| crystal | symmetry | system | functional | remark | result | observed |
|---|---|---|---|---|---|---|
| Te3SeO8 | C2 | at 2 GPa | PBEsol | - | volume 14 Å³/atom | Te3SeO8 (P-1) at ambient pressure: volume 14.64 Å³/atom (diffraction) |
| Ga₄MgSr | #187 | - | HSE06 | without LO-TO splitting | highest zone-center phonon 210 cm-1 | - |
| C₂InNb₄Zn | #187 | - | r2SCAN | - | resistivity from phonons at 300 K (in the basal plane) 36.05 μΩ cm; resistivity from phonons at 300 K (along c) 55.41 μΩ cm; electron-phonon coupling constant λ 0.406; electrons' mean free path at 300 K 5.094 nm | - |
| InMg₂PtSr | #107 | - | PET-OMat-S (machine-learned potential) | - | volume 25 Å³/atom | - |
| B₂CNiRhY | #119 | - | r2SCAN | - | resistivity times mean free path, ρλ (along c) 19.02 10⁻¹⁶ Ω m² | - |
| Pt2Te | P63/mmc | +1.5% uniaxial strain along [1-100] | CHGNet 0.3.0 (machine-learned potential) | without LO-TO splitting | highest zone-center phonon 163 cm-1 | - |
| RuSiTi | #189 | - | HSE06 | - | calculated band gap 0.0 eV | - |
| Al₂GeS | #122 | (110)-plane biaxial strain: -0.5% | PBE0+SOC | - | calculated smallest direct gap 2.742 eV; energy relative to the unstrained cell 0.509 meV/atom; mean in-plane stress, positive in tension -0.747 GPa | - |
| TiCu | Cmmm | - | PBEsol | - | volume 14 Å³/atom | TiCu (P4/mmm): volume 14.08 Å³/atom (diffraction) |
| CdS₄Se₂Zn₅ | #156 | at 2 GPa | PBEsol | without LO-TO splitting | highest zone-center phonon 350 cm-1 | - |
| CaCo2Si2 | I4/mmm | +3% uniaxial strain along [110] | LDA | - | volume 14 Å³/atom | - |
| N₃Ta₂V | #46 | - | OFR2 | doubtful: it includes the strain energy of another functional's geometry | formation energy -1.3 eV/atom | - |